Compound & Symmetry & Case & Functional & Remark & Result & lab value \\
\hline
TlAlPAs & R3m & - & LDA & without LO-TO splitting & highest phonon wavenumber at q = 0 (without LO–TO splitting) 417 1/cm & - \\
Ga7P3As3Sb & R3m & [0001] axis strained uniaxially by -1.2% & r²SCANh & - & calculated lowest direct bandgap 0.709 eV; strain energy per atom 1.544 meV per atom; applied uniaxial stress (σ > 0 for tension) -1.853 GPa & - \\
CsAgCaH4 & I4mm & - & PBEsol & without LO-TO splitting & highest phonon wavenumber at q = 0 (without LO–TO splitting) 1510 1/cm & - \\
L21 TaCo2Al & - & biaxial ε∥ = -1.5%, (001) plane & r²SCAN+SOC & - & net magnetization 0.5 Bohr magnetons per atom & unstrained TaCo2Al (L2_1, Fm-3m): saturation moment per atom 0.375 μB \\
InGaAlP3 & P3m1 & - & r2SCAN & - & lowest optical phonon frequency at Γ (imaginary shown as negative) 59.44 1/cm; average lattice thermal conductivity at 300 K 37.53 W/mK; lattice thermal conductivity perpendicular to the c axis at 300 K 42.81 W/mK; κL,c(300 K) 26.96 W/mK; average lattice thermal conductivity of the isotopically pure crystal at 300 K 38.23 W/mK & - \\
pyrite-type PtSb2 & - & biaxial ε∥ = -2.25%, (001) plane & LDA & without LO-TO splitting & highest phonon wavenumber at q = 0 (without LO–TO splitting) 213 1/cm & unstrained PtSb2 (Pa-3): highest zone-centre phonon 202 cm⁻¹ (single crystal, 295 K, far-infrared reflectivity) \\
Pt2CuAu & I4/mmm & - & r²SCAN+SOC & - & DOS within ~0.2 eV of EF 0.756 states/eV per atom; mean carrier speed at the Fermi energy 3.797 10⁵ m/s & - \\
AgSeF6 & Fm-3m & at the lattice parameters of AgTeF6 & MS1 & - & DOS within ~0.2 eV of EF 0.195 states/eV per atom & - \\
NbRu2Al & Fm-3m & - & PBEsol & - & average volume per atom 14 Å³/atom & volume 14.43 Å³/atom (diffraction) \\
HfSnPt2Se8 & P2/m & - & LDA & - & calculated lowest direct bandgap 0.686 eV & - \\
half-Heusler TiPdSn & - & - & PET-OMAD-S (machine-learned potential) & without LO-TO splitting & highest phonon wavenumber at q = 0 (without LO–TO splitting) 216 1/cm & - \\
Hf3Rh6Zn2Ga & Immm & P = 10 GPa & HSE06 & - & DOS within ~0.4 eV of EF 0.311 states/eV per atom & - \\